Simulation summary

We ran HSE06, on the structure from r²SCAN on Gd3FeO6 (space group Cmc2_1, no. 36) and found that its electronic permittivity is 4.07.
We ran r²SCAN+rVV10 on the 2H-niobium diselenide (0001) surface and found that its work function is 5.77 eV. In experiments on NbSe2 (P63/mmc), the work function is 5.9 eV.
We ran r²SCAN on α-germanium(IV) nitride and found that its electronic permittivity by r2SCAN is 4.78.
When andalusite-type Al2GeO5 is calculated with HSE, the calculated least direct gap is 5.70 eV.